Calculated properties

Q: What does r2SCAN+D3(BJ) give for CaCu₄Zn₄ (I4/m)?
A: The calculated bandgap energy is 0.00 eV.

Q: What does PBEsol give for the (010) surface of Ga5P3As2 (Cm) (5.9 Å film)?
A: The conduction band minimum below the vacuum level is 5.00 eV.

Task: estimate the HSE06 result for NbSiC₂(1 0 0) (Pmn2₁) (6.3 Å film).
Answer: IP 4.47 eV

Task: estimate the SevenNet-l3i5 (machine-learned potential) result for TiNbC (R3m).
Answer: frequency of the lowest Γ-point optical mode (negative values denote imaginary frequencies) 196.2 cm-1

Task: estimate the HSE06 result for P substituting for Sn (6-fold site) in a sheet of Sn2O3 (1 in 12) (remark: doubtful: the run may have ended in a false, metastable or unconverged electronic or spin state).
Answer: calculated width of the largest electronic gap close to E_F 2.082 eV, total spin moment per cell 0.000 μB and max. atomic spin moment m_s 0.000 μB

Task: estimate the r2SCANh result for LiInSe₂ (I4₁/amd).
Answer: calculated width of the largest electronic gap close to E_F 1.283 eV and calculated occupied-unoccupied gap 1.283 eV
Experimentally, LiInSe2 (Pna21) has a band gap of 2.83 eV (300 K, UV-vis-NIR transmission).

Task: estimate the PET-OMat-S (machine-learned potential) result for Nb₅Mo₄Co (P4/mmm).
Answer: frequency of the lowest Γ-point optical mode (negative values denote imaginary frequencies) 45.49 cm-1

Q: What does PBEsol give for a tin-for-aluminum substitution (Sn_Al) (site 3 of 3) in NbIr₄Al₅ (P4/mmm) (1 in 20)?
A: The substitution energy is 2.82 eV.

Task: estimate the HSE06 result for a nickel-for-cobalt substitution (Ni_Co) in PtCoO₂ (R-3m) (1 in 7).
Answer: density of electronic states g(E) within roughly 0.4 eV on either side of the Fermi level 0.092 states/eV per atom, spin polarisation near the Fermi level 1.67 %, total spin moment per cell 2.017 μB and max. atomic spin moment m_s 1.692 μB

Task: estimate the PBE0-1/3 result for a neutral missing molybdenum atom (v_Mo) in YMoN₃ (Ama2) (30-atom cell).
Answer: calculated occupied-unoccupied gap 2.539 eV, total spin moment per cell 2 μB and max. atomic spin moment m_s 0.490 μB

Task: estimate the HSE06+D3(BJ) result for a sheet of Cu2Sb2Se5 (C2/m) (2 layers).
Answer: calculated bandgap energy 0.00 eV

Task: estimate the r2SCAN+rVV10+SOC result for LaFAt₂ (R3m).
Answer: conduction-band effective mass 0.93 m_0

Task: estimate the TM result for the (10-10) surface of Mg5Cu (P-62m) (4.6 Å film) (remark: doubtful).
Answer: density of electronic states g(E) within roughly 0.2 eV on either side of the Fermi level 0.510 states/eV per atom

Q: What does SevenNet-l3i5 (machine-learned potential) give for LaCu2F6 (C2/m)?
A: The shear modulus (VRH average) is 13.56 GPa, the Young's modulus (Voigt–Reuss–Hill average) is 37.12 GPa, the ν_H is 0.368, the longitudinal sound velocity v_l (polycrystalline) is 3.762 km s⁻¹, the transverse elastic wave velocity in the polycrystal is 1.716 km s⁻¹ and the Debye temperature from elastic constants is 232.4 K.

Task: estimate the r2SCAN result for ordered Hf₀.₅Zr₀.₂₅Ti₀.₂₅N(11-20) (R-3m) (7.9 Å film).
Answer: density of electronic states g(E) within roughly 0.2 eV on either side of the Fermi level 0.504 states/eV per atom

Task: estimate the HSE06 result for ordered In₀.₄Al₀.₆N (R3m).
Answer: calculated width of the largest electronic gap close to E_F 2.123 eV and calculated occupied-unoccupied gap 2.123 eV